First-principles data

1. β-B3Si, beryllium on the boron site (site 1 of 4), site fraction 1/48: r²SCANh (remark: doubtful: the cell isn't fully relaxed) computed largest gap near E_F 0.940 eV, total magnetic moment per cell 1 μ_B, max. atomic spin moment m_s 0.098 μ_B; vs experiment: undoped B3Si (Imma): band gap 2.0 eV (diffuse reflectance)
2. InGa3P2As2 (#25), neutral phosphorus vacancy defect (next to 2 Ga and 2 In), periodic cell with 32 atoms: hybrid DFT (HSE06) (remark: doubtful: a hybrid seldom loses a moment, so this one has probably kept a false state from its start) computed largest gap near E_F 0.811 eV, computed electronic gap between occupied and empty levels 0.000 eV, total magnetic moment per cell 0.000 μ_B, max. atomic spin moment m_s 0.000 μ_B
3. wurtzite MgSe (#186), sulfur on the selenium site, S doping level: 2.78%: sX-LDA computed largest gap near E_F 3.117 eV, computed electronic gap between occupied and empty levels 3.117 eV; vs experiment: undoped MgSe (zinc blende, F-43m): band gap 4.05 eV (300 K)
4. Mo4S2Se5Te (Pm): GAM computed largest gap near E_F 0.735 eV, computed electronic gap between occupied and empty levels 0.735 eV
5. Y2Sc4O9 (#8): TM computed largest gap near E_F 3.701 eV, computed electronic gap between occupied and empty levels 3.701 eV
6. HPb2PF10 (#2): DFT (LDA) computed largest gap near E_F 5.400 eV, computed electronic gap between occupied and empty levels 5.400 eV
7. MgZn2Te3 (I-4m2), neutral Mg-on-Zn antisite, 30-atom cell: DD-RSH-CAM computed largest gap near E_F 2.930 eV, computed electronic gap between occupied and empty levels 2.930 eV
8. ZrMo2O8 (#12), tantalum on the zirconium site, site fraction 1/4: DFT (r2SCAN) computed largest gap near E_F 3.189 eV, computed electronic gap between occupied and empty levels 0.000 eV
9. TlGeSbBr6 (#149), neutral interstitial hydrogen, periodic cell with 27 atoms: GW (G₀W₀@r²SCAN) computed largest gap near E_F 3.139 eV, computed electronic gap between occupied and empty levels 3.139 eV
10. InAlSe3 (#9), titanium on the indium site, site fraction 1/6: HSE06+D3(BJ) (remark: doubtful) computed largest gap near E_F 1.988 eV
11. KRhO2 (#166), nitrogen on the oxygen site, N doping level: 12.5%: hybrid DFT (HSE06) computed largest gap near E_F 1.585 eV, computed electronic gap between occupied and empty levels 1.585 eV, total magnetic moment per cell 1 μ_B, max. atomic spin moment m_s 0.387 μ_B
12. Zn6S2Se3Te (#8): DFT (r2SCAN) computed largest gap near E_F 1.631 eV, computed electronic gap between occupied and empty levels 1.631 eV